Simulation summary

Q: What does r²SCAN give for TaNb2V2N5 (space group P3m1)?
A: The calculated band gap is 0.0 eV.

Q: What does GGA-PBEsol give for V$_4$N$_2$AsSb (space group P$\bar{6}$m2)?
A: The calculated band gap is 0.0 eV.

Q: What does LDA give for Ta$_2$Li (space group P2$_1$/m) (20 GPa)?
A: The calculated band gap is 0.0 eV.

Task: estimate the HSE result for rutile SnO$_2$ ([001]–[110] shear strain: +4.5%).
Answer: calculated band gap 2.8 eV
In experiments on SnO2 (P42/mnm), the band gap is 3.6 eV (n-type).

Q: What does HSE03 give for rhombohedral Ni$_3$Se$_2$ (space group R32)?
A: The calculated band gap is 0.0 eV.

Task: estimate the HSE result for Ca$_2$V$_2$O$_7$ (space group C2/m).
Answer: calculated band gap 4.8 eV
As measured, Ca2V2O7 (P-1) has a band gap of 2.67 eV (powder, UV-visible absorption edge).

Task: estimate the HSE12s result for MoRuIrO$_6$ (space group P3m1) ((0001) in-plane biaxial strain of -1%).
Answer: calculated band gap 0.0 eV

Q: What does HSE give for HfTi$_2$In (space group Pmmm)?
A: The calculated band gap is 0.0 eV.

Q: What does HSE give for Sc$_3$In$_2$Al$_2$N$_7$ (space group R$\bar{3}$m) ((0001) in-plane biaxial strain of +2%)?
A: The calculated band gap is 1.8 eV.

Task: estimate the HSEsol result for Mo$_2$Ti$_3$Mn (space group R$\bar{3}$m) (at the lattice parameters of Ta$_2$Ti$_3$Mn).
Answer: calculated band gap 0.0 eV

Q: What does HSE give for CaAl$_2$Se$_4$ (space group I$\bar{4}$)?
A: The calculated band gap is 4.0 eV.

Task: estimate the HSEsol result for ZnHfN$_2$ (space group I$\bar{4}$2d) (+2.4% biaxial (001) strain at constant perpendicular cell length).
Answer: calculated band gap 3.3 eV

Q: What does HSE give for Ca$_6$S$_5$Se (space group C2/m) (uniaxially strained by -2% along [100])?
A: The calculated band gap is 3.2 eV.

Q: What does HSE give for ordered ZrSi$_{0.5}$Ge$_{0.5}$O$_4$ (space group I$\bar{4}$m2) ((110) in-plane biaxial strain of +2%)?
A: The calculated band gap is 6.2 eV.

Task: estimate the HSE result for ordered Si$_{0.5}$Ge$_{0.125}$Sn$_{0.375}$ (space group R3m) ((0001) in-plane biaxial strain of -1%).
Answer: calculated band gap 0.0 eV

Task: estimate the optB88-vdW result for CsInW$_2$O$_8$ (space group P$\bar{3}$m1).
Answer: calculated band gap 4.7 eV

Q: What does r²SCAN0 give for InAlO$_3$ (space group R3m) ((11$\bar{2}$0) in-plane biaxial strain of -1.2%)?
A: The calculated band gap is 5.1 eV.

Q: What does HSE give for MgCdSTe (space group P3m1) (+1% uniaxial strain along [0001])?
A: The calculated band gap is 1.5 eV.

Task: estimate the HSE result for ordered Mg$_{0.25}$Hg$_{0.25}$Zn$_{0.25}$Cd$_{0.25}$Te (space group Cm) (-3% biaxial (010) strain at constant perpendicular cell length).
Answer: calculated band gap 1.6 eV

Task: estimate the r²SCANh result for ordered Hf$_{0.5}$Ti$_{1.5}$RuPtSb$_2$ (space group C2).
Answer: calculated band gap 1.5 eV

Task: estimate the B1WC result for CaPbHf2O6 (space group Imm2) (+1% biaxial strain in the (100) plane).
Answer: calculated band gap 4.4 eV

Task: estimate the B1WC result for ordered AlP$_{0.625}$Sb$_{0.375}$ (space group Pm).
Answer: calculated band gap 1.2 eV

Task: estimate the HSE result for zinc-blende ZnS (space group F-43m).
Answer: calculated band gap 3.3 eV
As measured, it has a band gap of 3.6 eV (sphalerite, at Γ).

Task: estimate the r²SCAN result for ordered In$_{0.5}$Al$_{0.5}$P$_{0.75}$Sb$_{0.25}$ (space group Amm2).
Answer: calculated band gap 1.0 eV